Simulation summary

- SbSBr (antimony sulfobromide) in P3m1, trigonal, on the lattice of InSBr: HSE06+D3(BJ) calculated band gap 1.69 eV [experiment: unstrained SbSBr (SbSI type, Pnma): band gap = 2.22 eV]
- ScBi₂SbS₆ in P1, triclinic, -1.2% uniaxial strain along [001]: LDA calculated band gap 1.49 eV
- B11 TiCu, -3% biaxial strain in the (110) plane: PBEsol volume 13.3 Å³ per atom [experiment: unstrained TiCu (P4/nmm): volume = 14.22 Å³/atom (diffraction)]
- ScGaAlN3 in Imm2, at 7.5 GPa: LDA volume 9.2 Å³ per atom
- Sr4As2ClBr in P2/m: PBEsol (remark: doubtful) mean electronic relative permittivity 6.017, long-wavelength refractive index (mean over directions) 2.453
- W₄Ru intermetallic in I4/mmm, tetragonal, on the lattice of W4Ag: rev-vdW-DF2 calculated band gap 0.00 eV
- double perovskite Ba₂ScNbO₆: PBEsol energy of formation -3.24 eV per atom
- TiPt₂Ni intermetallic in P4/mmm, tetragonal: HSE06 calculated band gap 0.00 eV